First-principles data

Calculations on CoNiGeSi [P21] (-1% biaxial strain in the (001) plane) with rev-vdW-DF2 yield a N(E) within ~0.2 eV of EF of 0.451 states/eV per atom.
Calculations on tetragonal NbO2 [I4_1/amd] ((001) in-plane biaxial strain of +3%, no out-of-plane cell relaxation) with r²SCAN yield a N(E) within ~0.2 eV of EF of 0.303 states/eV per atom.
With PBEsol, we obtain for rhombohedral HgSn3Se4 [R-3m] a calculated band gap of 0.0 eV.
With r2SCAN+rVV10, we obtain for tetragonal TaOCl3 [P4_2/mnm] (under 1.5 GPa pressure) an atomic volume of 21 Å³ per atom.
With MACE-MPA-0 (machine-learned potential), we obtain for monoclinic TaLuO4 [P2_1] (remark: without LO-TO splitting) a highest optical phonon frequency at Γ of 776 1/cm.
With PBEsol, we obtain for trigonal ZnHgSeTe [P3m1] a lowest zone-center optical phonon frequency (negative if imaginary) of 25.03 1/cm.
With r²SCAN, we obtain for hexagonal Cu3Co3NbTa [P-6m2] (ε_biax = +1.2% in the (11-20) plane) an atomic volume of 12 Å³ per atom.
Calculations on tetragonal WO3 [P4/nmm] with HSE06@PBE yield a calculated lowest direct bandgap of 2.183 eV. Experiment gives WO3 (P21/c) a smallest direct gap of 3.5 eV (direct optical gap, photoelectrochemical).
With HSE06@PBE, we obtain for MgGa2GeN4 [Pmm2] (+2% biaxial strain in the (001) plane, other dimensions held) a calculated band gap of 2.1 eV.
Calculations on trigonal Al8Te2Se3S3 [P3m1] with optB88-vdW yield a calculated lowest direct bandgap of 1.340 eV.
With SevenNet-0 (machine-learned potential), we obtain for rhombohedral Pt4NiCoRu2 [R-3m] a formation energy per atom of 0.1 eV/atom.
Calculations on hexagonal W2TaN3 [P-6m2] with PBEsol yield a formation energy per atom of -0.6 eV/atom.
Calculations on monoclinic VNbTa2O10 [Pm] (under 3 GPa pressure) with MACE-MPA-0 (machine-learned potential) yield an atomic volume of 14 Å³ per atom.
With PBE+D3(BJ), we obtain for trigonal W2S3Te [P3m1] (uniaxially strained by -3.6% along [1-100]) an atomic volume of 18 Å³ per atom.
Calculations on Sb4Al2N3As3 [P3m1] with PBEsol yield an atomic volume of 21 Å³ per atom.
With PBE+D4+U, we obtain for zincblende ZnO (shear strain of +5.4% between the [001] and [110] directions) (remark: without LO-TO splitting) a highest optical phonon frequency at Γ of 394 1/cm. When unstrained ZnO (P63mc) is measured, the highest zone-centre phonon is 551.7 cm⁻¹ (single crystal, 10 K, inelastic neutron scattering).